DFT results

Fe₃Ga₂ in R3̄m | G0W0@PBEsol | excited-electron lifetime at 2 eV from one-shot GW on top of PBEsol: 3.4 fs | electron IMFP at 2 eV from PBEsol-based G0W0: 1.3 nm | electron IMFP at 5 eV from PBEsol-based G0W0: 1.0 nm | hole lifetime at 2 eV (G0W0 on PBEsol): 2.7 fs | PBEsol+G₀W₀ inelastic mean free path (IMFP) of 2 eV holes: 0.3 nm | ratio of majority-spin to minority-spin electron inelastic mean free paths at 2 eV (G0W0 on PBEsol): 7.4
HfS3 in P21/m | HSE06, with r²SCAN's spin-orbit correction | theoretical photodiode E_g: 1.96 eV
TaV₂O₆(PO₄) in P4/n, temperature: 300 | r²SCAN+U | maximum directional κ_L at 300 K from the r2SCAN+U phonon Boltzmann transport equation: 6.11 W/(m·K) | average κ_L at 300 K without isotope scattering (r2SCAN+U, phonon BTE): 4.66 W/(m·K) | four-phonon scattering fraction for heat-carrying modes at 300 K from the Boltzmann transport equation with r2SCAN+U: 11.0 % | Λ_50 (r2SCAN+U phonon BTE, 300 K): 26.7 nm | lattice thermal conductivity along the a axis at 300 K from the Boltzmann transport equation with r2SCAN+U: 6.11 W/(m·K) | b-axis lattice thermal conductivity κ_l at T = 300 K from Boltzmann transport theory at the r²SCAN+U level: 6.11 W/(m·K)
ordered Zr₀.₅Ti₀.₅N in R3̄m, spin-orbit: if heavy | phonons alone in r²SCAN, at 300 K | resistivity due to phonon scattering at 300 K, calculated with the r2SCAN functional and any correction for spin-orbit interaction: 19.27 micro-ohm cm | electron mean free path λ at 300 K (r2SCAN, with any SOC correction): 3.7 nm
LiGaSb₄ in F222 | r²SCAN+rVV10 with independent particles and G0W0's gap, at long wavelengths | long-wavelength birefringence in the independent-particle approximation: 0.755 | long-wavelength refractive index (IPA): 4.35
ordered CdIn₂SnAs₀.₂₅P₃.₇₅ in Cm | r²SCAN+rVV10 | average volume per atom: 26 Å³/atom
magnesium telluride in F4̄3m | r2SCAN meta-GGA | theoretical minimum direct energy gap: 3.10 eV | theoretical band gap including spin-orbit coupling: 2.85 eV [experiment: band gap = 3.5 eV (quoted in the Experimental column of Table 1)]
GdBiFe₂O₆ in Pmn2₁ | HSE06 hybrid DFT | theoretical band-gap energy: 3.1 eV [experiment: GdBiFe2O6 (alloy, Pnma): band gap = 1.8 eV (UV-vis absorption)]